- tetragonal ordered Ba₀.₅Ca₀.₅NiSi (P4mm, No. 99): GGA-PBEsol c33 21.23 GPa, c44 20.86 GPa, directionally averaged bare plasma frequency 3.980 eV, ab-plane unscreened plasma frequency 4.445 eV, bare c-axis plasma frequency ω_p,c 2.830 eV, orientationally averaged ρλ figure of merit 14.70 10⁻¹⁶ Ω m²
- half-Heusler HfIrAs (F4̄3m, No. 216): LDA V/N 18 Å3/atom
- orthorhombic Ca₂PtO₄ (Pbam, No. 55): vdW-DF-cx frequency of the lowest Γ-point optical mode (negative values denote imaginary frequencies) 96.29 cm-1
- PdAuNiSn2 (P3m1), +1% biaxial strain in the (10-10) plane: r²SCAN V/N 18 Å3/atom
- smithsonite (ZnCO₃): r²SCAN length of lattice vector a 4.650 Å, c-axis length 14.96 Å, calculated density 4.459 g/cc, mean nearest-neighbour distance 1.449 Å, minimum first-shell coordination distance d_min of C 1.285 Å, maximum first-shell C–neighbour separation r_max 1.285 Å; vs experimental value: a = 4.653, c = 15.025 Å (calcite type (smithsonite), 299 K, X-ray diffraction), density = 4.4 g/cm³ (hexagonal, 293 K)
- orthorhombic Ti₅Ru (Cmmm, No. 65): GGA-PBEsol V/N 16 Å3/atom
- trigonal ZrNb₃C₂P₂ (P3m1, No. 156): HSE ΔE_f -1.0 eV per atom
- orthorhombic Sc₄Zn₃CuSn₄ (Imm2, No. 44): HSE V/N 20 Å3/atom
- orthorhombic LaV₂CoIr (Cmcm, No. 63), using the LaTi₂CoIr cell parameters: GGA-PBEsol (remark: without LO-TO splitting) ω_max(Γ) 308 cm-1
- monoclinic ordered ZnSe₀.₆S₀.₂Te₀.₂ (Cm, No. 8), (001) in-plane biaxial strain of +2%, no out-of-plane cell relaxation: vdW-DF3-opt1 calculated smallest direct gap 0.750 eV
- In2S2Te (I41md): GGA-PBEsol c33 30.16 GPa, c44 11.85 GPa, isotropic Poisson ratio (VRH) 0.235, longitudinal acoustic velocity (polycrystalline average) 2.612 km/s, polycrystalline shear wave velocity 1.538 km/s, elastic-constant Debye temperature T_D 161.4 K
- tetragonal RuCu₂Al₄ (I4/mmm, No. 139): r²SCAN bulk resistivity at room temperature 29 μΩ-cm
- trigonal Lu₃C₂ (P3̄m1, No. 164): optB88-vdW calculated band gap 0.0 eV
- hexagonal PdIrGe (P6₃mc, No. 186): GGA-PBEsol ΔE_f -0.3 eV per atom
- tetragonal Ti₅Rh (P4/mmm, No. 123): HSE (remark: doubtful: it includes the strain energy of another functional's geometry) ΔE_f -0.3 eV per atom
- tetragonal ordered NaAl₀.₅Ga₀.₅S₂ (I4̄, No. 82): OFR2 calculated smallest direct gap 3.335 eV
- orthorhombic Sr₂Bi₂O₇ (Imma, No. 74), (010) biaxial strain, ε = -0.5%: HSE calculated smallest direct gap 1.987 eV, energy relative to the unstrained structure 0.493 meV per atom, mean in-plane stress (negative in compression) -1.050 GPa
- monoclinic PB₃O₆ (C2, No. 5): LDA m_e* 1.46 m_0
- Ca2Cu2PAs (P-6m2), +1.6% uniaxial strain along [1-100], other dimensions held: GGA-PBEsol (remark: without LO-TO splitting) ω_max(Γ) 272 cm-1
- bcc V, relaxed from bcc: GGA-PBEsol V/N 13 Å3/atom; vs experimental value: volume = 13.73 Å³/atom (diffraction)
- monoclinic Mg₂C₃ (C2/m, No. 12), [001] axis strained uniaxially by +1.2%: GGA-PBEsol energy relative to the unstrained structure 0.345 meV per atom, uniaxial stress σ (positive in tension) 0.911 GPa
- Au2AgGa2 (P-3m1): HSE (remark: doubtful: it relaxed to a cell whose proportions differ from the given one's by over 8%) calculated band gap 0.0 eV
- rhombohedral Ti₂CoIr₃ (R3̄m, No. 166): HSE (remark: doubtful: the cells may be in different spin or electronic states, so their differences needn't come from the stated change) V/N 15 Å3/atom
- V2AlC MAX phase (P63/mmc), -1.5% biaxial strain in the (11-20) plane: HSE DOS within ~0.2 eV of E_F 0.408 states/eV per atom, energy relative to the unstrained structure 6.761 meV per atom, mean in-plane stress (negative in compression) -5.727 GPa
- Nb2TiMo (C2/m): r²SCAN bulk resistivity at room temperature 24 μΩ-cm
- Nb6VZn (I4/mmm): GGA-PBEsol V/N 17 Å3/atom
- orthorhombic ordered Sr₀.₅Ca₀.₅PdO₃ (Amm2, No. 38): HSE frequency of the lowest Γ-point optical mode (negative values denote imaginary frequencies) 124.0 cm-1
- rhombohedral SrSb₂SnO₆ (R3, No. 146), [0001] axis strained uniaxially by +4.5%: r²SCAN (remark: doubtful) ε_s 7
- tetragonal SrCu₂GeSi (I4mm, No. 107): PET-OMat-S (machine-learned potential) frequency of the lowest Γ-point optical mode (negative values denote imaginary frequencies) 70.34 cm-1
- monoclinic ordered Ba₀.₅Sr₀.₅Au₂AgZn₂ (C2/m, No. 12), at 1.5 GPa: r2SCAN+SOC DOS within ~0.4 eV of E_F 0.330 states/eV per atom
- SnSi7 (P3m1), -0.8% uniaxial strain along [1-100]: CHGNet 0.3.0 (machine-learned potential) V/N 22 Å3/atom
- Sn2SiS3Se3 (P3m1): DD-r2SCANH calculated band gap 1.4 eV